First-principles data

1. Li2LaGa (Fm-3m, No. 225): RPBE+D3 lowest optical phonon frequency at Γ (imaginary shown as negative) 87.82 1/cm
2. corundum-type Ga2O3: r2SCAN lowest optical phonon frequency at Γ (imaginary shown as negative) 157.8 1/cm, average high-frequency dielectric constant 4.005, directionally averaged long-wavelength refractive index 2.001, extraordinary minus ordinary refractive index -0.029 [lab value: electronic permittivity 3.69 (α, corundum); Ga2O3 (R-3c): refractive index 2.01 (film, 269 nm, at 633 nm, spectroscopic ellipsometry)]
3. h-MgO (P63/mmc, No. 194), -2.4% biaxial strain in the (11-20) plane: rigid-ion Morse (force field) lowest optical phonon frequency at Γ (imaginary shown as negative) 250.6 1/cm
4. RuCo7 (Amm2, No. 38): SevenNet-l3i5 (machine-learned potential) lowest optical phonon frequency at Γ (imaginary shown as negative) 89.96 1/cm
5. 3R-GaSe, +3% biaxial strain in the (0001) plane: rVV10 lowest optical phonon frequency at Γ (imaginary shown as negative) 54.48 1/cm
6. PbSi2Ge3 (I-4m2): PBEsol lowest optical phonon frequency at Γ (imaginary shown as negative) 40.92 1/cm
7. orthorhombic tridymite (SiO2) (C2221, No. 20), -2.4% uniaxial strain along [100]: PBE lowest optical phonon frequency at Γ (imaginary shown as negative) 56.79 1/cm, average high-frequency dielectric constant 2.227, directionally averaged long-wavelength refractive index 1.492 [lab value: unstrained SiO2 (cristobalite): refractive index 1.487 (at 589 nm); unstrained SiO2 (phase not stated): electronic permittivity 2.3 (square of refractive index)]
8. LaLuF6 (P2/m, No. 10): PBEsol lowest optical phonon frequency at Γ (imaginary shown as negative) -74.57 1/cm